Task: estimate the DFT-r2SCAN result for LaGaF6 [R-3] (remark: doubtful).
Answer: hole eff. mass (directional harmonic avg.) 5.819 m0

Q: What does r²SCAN+D3(BJ) give for BiIn2ScTe6 [Cm] (remark: doubtful)?
A: The hole eff. mass (directional harmonic avg.) is 0.422 m0.

Task: estimate the BEEF-vdW result for MgAs3P [Pc] (remark: doubtful: the gap is so narrow that the bands may be inverted).
Answer: hole eff. mass (directional harmonic avg.) 0.296 m0

Q: What does DFT-HSE06 give for RbCd4P2Sb [R-3m] (remark: doubtful: the gap is so narrow that the bands may be inverted)?
A: The hole eff. mass (directional harmonic avg.) is 0.119 m0.

Q: What does MS0 give for SnMoS4 [R3m] (remark: doubtful: the gap is so narrow that the bands may be inverted)?
A: The hole eff. mass (directional harmonic avg.) is 0.901 m0.

Q: What does optPBE-vdW give for MgAu2S4 [I4_1/a]?
A: The hole eff. mass (directional harmonic avg.) is 1.114 m0.

Task: estimate the LAK result for Ca6S5Se [C2/m].
Answer: hole eff. mass (directional harmonic avg.) 0.548 m0

Q: What does DFT-PBEsol give for MgCd2Zn3S6 [Cm]?
A: The hole eff. mass (directional harmonic avg.) is 0.430 m0, the Hill shear modulus is 23.89 GPa, the Hill-averaged Young's modulus is 64.08 GPa, the isotropic Poisson ratio (VRH) is 0.341 and the v_L (polycrystal) is 4.912 km/s.

Task: estimate the DFT-PBEsol result for RbClF2 [C2/m] (remark: doubtful).
Answer: hole eff. mass (directional harmonic avg.) 4.061 m0

Q: What does DFT-PBEsol give for Ba2HfMnO6 [Fm-3m] (remark: not the ground state; doubtful)?
A: The hole eff. mass (directional harmonic avg.) is 3.644 m0.

Task: estimate the r²SCAN+SOC result for Tl3TeI [C2/m].
Answer: hole eff. mass (directional harmonic avg.) 0.364 m0

Q: What does DFT-r2SCAN give for MgCd6SeTe6 [R3m]?
A: The hole eff. mass (directional harmonic avg.) is 0.275 m0.

Q: What does MS1 give for Zn3Cd2S2Te3 [Cm]?
A: The hole eff. mass (directional harmonic avg.) is 0.383 m0.

Task: estimate the TASK result for ZnSbS3 [C2/m].
Answer: hole eff. mass (directional harmonic avg.) 0.703 m0

Q: What does AK13 give for InScGaY2N5 [Cm] (remark: doubtful)?
A: The hole eff. mass (directional harmonic avg.) is 1.424 m0.

Task: estimate the TASK result for Ca2Bi2O7 [C2/m] (remark: doubtful).
Answer: hole eff. mass (directional harmonic avg.) 2.714 m0

Q: What does DFT-HSE06 give for Al3GaN3P [Cm]?
A: The hole eff. mass (directional harmonic avg.) is 0.405 m0 and the E_mix (ref. Ga4N3P and Al4N3P, both Cm) is 5.777 meV/atom.

Q: What does rev-vdW-DF2 give for RbMgCuSe2 [Cmme] (remark: doubtful)?
A: The hole eff. mass (directional harmonic avg.) is 1.216 m0.

Q: What does DFT-PBEsol give for Cs2Sb2SeTe3 [P1] (remark: doubtful: two programs disagree under PBEsol)?
A: The hole eff. mass (directional harmonic avg.) is 2.690 m0.

Q: What does DFT (LDA) give for ScTaO4 [I-4m2]?
A: The hole eff. mass (directional harmonic avg.) is 1.649 m0, the Hill shear modulus is 52.36 GPa, the Hill-averaged Young's modulus is 143.6 GPa, the elastic constant C11 is 431.8 GPa and the elastic constant C12 is 111.3 GPa.

Q: What does DFT-r2SCAN give for Rb3ScBr6 [R-3] (remark: doubtful)?
A: The hole eff. mass (directional harmonic avg.) is 4.589 m0.

Q: What does DFT-r2SCAN give for LuInS2 [R3m]?
A: The hole eff. mass (directional harmonic avg.) is 0.327 m0.

Task: estimate the DFT-r2SCAN result for GeSn2Se6 [C2/m] (remark: doubtful).
Answer: hole eff. mass (directional harmonic avg.) 0.437 m0

Q: What does DFT-PBEsol give for B5P2AsBi2 [C2]?
A: The hole eff. mass (directional harmonic avg.) is 0.306 m0, the Hill shear modulus is 107.5 GPa, the Hill-averaged Young's modulus is 250.6 GPa, the maximum zone-centre vibrational frequency of the computational cell is 734.5 cm^-1, the isotropic Poisson ratio (VRH) is 0.165 and the v_L (polycrystal) is 6.278 km/s.

Task: estimate the r²SCAN+D3(BJ)+SOC result for In2Ga2S3Se [R3m].
Answer: hole eff. mass (directional harmonic avg.) 0.414 m0

Task: estimate the DFT-r2SCAN result for BiCrO3 [R-3c] (remark: not the ground state).
Answer: hole eff. mass (directional harmonic avg.) 1.871 m0 and maximum local spin moment 2.395 μ_B
Experiment gives BiCrO3 (C2/c) an ordered moment of 2.55 μB (for Cr, by neutron diffraction).

Q: What does DFT-r2SCAN give for Y4AlGa3O12 [P-1] (remark: doubtful)?
A: The hole eff. mass (directional harmonic avg.) is 3.088 m0.

Q: What does TASK give for Mg4ZnTe5 [R3m]?
A: The hole eff. mass (directional harmonic avg.) is 0.499 m0.

Task: estimate the TASK result for YGa2AlN4 [Pmm2].
Answer: hole eff. mass (directional harmonic avg.) 2.041 m0

Task: estimate the DFT-r2SCAN result for MgHg2ZnS4 [P3m1].
Answer: hole eff. mass (directional harmonic avg.) 0.350 m0

Task: estimate the DFT-r2SCAN result for K2In2SiGe3O12 [P1] (remark: doubtful).
Answer: hole eff. mass (directional harmonic avg.) 4.468 m0

Task: estimate the MS-B86bl result for Na2YSbTe4 [P2/m].
Answer: hole eff. mass (directional harmonic avg.) 0.330 m0